Calculated properties

Cr$_6$SnP (Pm$\bar{3}$, no. 200)
functional: AM05
remark: doubtful: it includes the strain energy of another functional's geometry
E$_{form}$: 0.0 eV/atom

Co$_7$CuN$_2$ (P4/mmm, no. 123)
functional: r2SCAN
E$_{form}$: 0.0 eV/atom

3R-TaS$_2$ (R3m, no. 160), biaxially strained by +1% in the (0001) plane
functional: HSE06+D3(BJ)
average DOS within approximately ±0.2 eV of the Fermi level: 0.533 states/eV per atom

Ga5PSb4 (I-4), at 3 GPa
functional: TASK
calculated band-gap energy: 1.5 eV

WS2 (P-6m2), at 3 GPa
functional: rVV10
hole effective mass m$_h$* harmonically averaged over directions: 0.820 m₀
experimental value: WS2 (single layer, P63/mmc): hole mass 0.39 m_e (monolayer, film, 300 K, parabolic fit of ARPES bands)

SrPtZn$_4$ (P$\bar{6}$m2, no. 187)
functional: PBEsol
ρ: 8.400 g/cm^3
average nearest-neighbor distance: 2.709 Å
cell length a: 5.428 Å
unit-cell parameter c: 4.217 Å
Zn-site bond distance averaged over the first neighbor shell: 2.663 Å

YScGa$_6$ (P4/mmm, no. 123)
functional: WC
E$_{form}$: -0.6 eV/atom

AuSn$_2$Sb$_3$ (Cm, no. 8), Cm configuration
functional: optB88-vdW
remark: doubtful: it includes the strain energy of another functional's geometry
E − E(Cc ordering): 10.35 meV per atom

Sn$_5$GePb$_4$ (Cm, no. 8)
functional: PBEsol
average DOS within approximately ±0.2 eV of the Fermi level: 0.176 states/eV per atom

Mg$_2$PbGeO$_4$ (Cm, no. 8)
functional: r2SCAN
V/N: 13 A^3/atom

BeAg2GeS4 (I-42m), on the lattice of BeAg2SnS4
functional: r2SCAN
elastic stiffness coefficient c$_{33}$: 88.90 GPa
elastic stiffness coefficient c$_{44}$: 31.20 GPa
ν$_{VRH}$: 0.289
polycrystalline longitudinal sound velocity: 4.550 km/s
isotropic aggregate V$_S$: 2.480 km/s
elastic-constant Debye temperature T$_D$: 297.9 K

Ba6Mn2N6O (R-3)
functional: LDA
calculated band-gap energy: 0.0 eV

Mn$_4$Pt$_2$Pd$_2$CoNi$_3$ (I4mm, no. 107)
functional: PBEsol
calculated band-gap energy: 0.0 eV

ScSF (P6$_3$/mmc, no. 194)
functional: HSE12
calculated min. direct gap: 2.906 eV

SrCu$_2$GeO$_4$ (I$\bar{4}$2m, no. 121)
functional: SevenNet-l3i5 (machine-learned potential)
remark: without LO-TO splitting
maximum zone-center phonon frequency (no LO-TO splitting): 615 cm^-1

Pb$_3$Cd$_3$SSe$_5$ (P3m1, no. 156)
functional: PET-OMat-S (machine-learned potential)
V/N: 26 A^3/atom

NiSeTe (P2$_1$3, no. 198)
functional: PBEsol
polycrystalline longitudinal sound velocity: 4.527 km/s
isotropic aggregate V$_S$: 2.395 km/s
elastic-constant Debye temperature T$_D$: 300.5 K

NaCaYF6 (P3)
functional: PET-MAD-S 1.6 (machine-learned potential)
V/N: 12 A^3/atom

CaFeTeO6 (P312), spins 120° spiral
functional: B3PW91
remark: doubtful
energy relative to the FM-initialized state: 0.729 meV per Fe atom

SnCdTeSe (P4/mmm)
functional: HSE06
average DOS within approximately ±0.2 eV of the Fermi level: 0.131 states/eV per atom

Tl$_6$AlGaPtO$_8$ (F$\bar{4}$3m, no. 216)
functional: B3PW91
calculated band-gap energy: 1.9 eV

CaWF$_6$ (Fm$\bar{3}$m, no. 225)
functional: PET-MAD-S 1.6 (machine-learned potential)
G$_{Hill}$: 23.17 GPa
Young's modulus E in the Hill approximation: 61.96 GPa
ν$_{VRH}$: 0.337

Mo$_2$InC (R3m, no. 160)
functional: GAM
average DOS within approximately ±0.2 eV of the Fermi level: 0.613 states/eV per atom
mean Fermi velocity ⟨v$_F$⟩: 4.251 10⁵ m/s

hexagonal ZrO (P$\bar{6}$2m, no. 189), pressure: 5 GPa
functional: r2SCAN
average DOS within approximately ±0.2 eV of the Fermi level: 0.027 states/eV per atom

Mg$_6$STe$_5$ (P3m1, no. 156)
functional: r2SCAN
threshold energy for strong absorption (10 per micrometer): 4.109 eV
optical reflectivity at a wavelength of 589 nm: 16.95 %
real refractive index (589 nm): 2.400
Im(ñ) at 589 nm: 0.000
real refractive index (193 nm): 1.929
Im(ñ) at 193 nm: 2.148

Li2MoF6 (P312), -1% biaxial strain in the (0001) plane
functional: rSCAN
average DOS within approximately ±0.2 eV of the Fermi level: 0.852 states/eV per atom
spin polarisation near the Fermi level: 100 %
largest local magnetic moment (spin contribution): 1.720 μB

KLiVF$_6$ (P312, no. 149)
functional: OFR2
remark: doubtful: it includes the strain energy of another functional's geometry
E$_{form}$: -2.9 eV/atom

Rb$_3$CoH$_6$ (Fm$\bar{3}$m, no. 225)
functional: LAK
m$_e$*: 0.77 m₀

HfMn$_2$P$_2$ (I4/mmm, no. 139)
functional: HSEsol
lowest zone-centre optic mode frequency (negative when imaginary): 124.8 cm^-1

NaAgTa2N4 (P1)
functional: CHGNet 0.3.0 (machine-learned potential)
V/N: 16 A^3/atom

Au$_2$SiSe$_3$ (Cmc2$_1$, no. 36)
functional: HSE06
remark: doubtful: it relaxed to a cell whose proportions differ from the given one's by over 8%
threshold energy for strong absorption (10 per micrometer): 3.801 eV
optical reflectivity at a wavelength of 589 nm: 17.58 %
real refractive index (589 nm): 2.444
Im(ñ) at 589 nm: 0.000
real refractive index (193 nm): 1.955
Im(ñ) at 193 nm: 1.613

Ag$_2$HfBr$_5$I (I4mm, no. 107)
functional: TASK
remark: doubtful
hole effective mass m$_h$* harmonically averaged over directions: 1.238 m₀